Simulation summary

Fe2NpGe2 in C2/m | r2SCAN meta-GGA | average volume per atom: 17 A^3/atom
FeCsH3 in P63/mmc | r2SCAN meta-GGA | average volume per atom: 16 A^3/atom
Mg3BaTe4 in I-42m | r2SCAN+rVV10 | average volume per atom: 34 A^3/atom
RhTe6I3 in R-3c | r2SCAN+rVV10 | average volume per atom: 34 A^3/atom
Cd2Ba5Li4S9 in R3m | DFT (PBEsol) | average volume per atom: 25 A^3/atom
LaCuGa2 in Cmcm | r2SCAN+rVV10 | average volume per atom: 20 A^3/atom
CoKO2 in P41212 | r2SCAN+rVV10 | average volume per atom: 15 A^3/atom; vs experimental value: CoKO2 (P4/nmm): volume = 14.36 Å³/atom (diffraction)
NbHgRbF6 in F-43m | r2SCAN meta-GGA | average volume per atom: 24 A^3/atom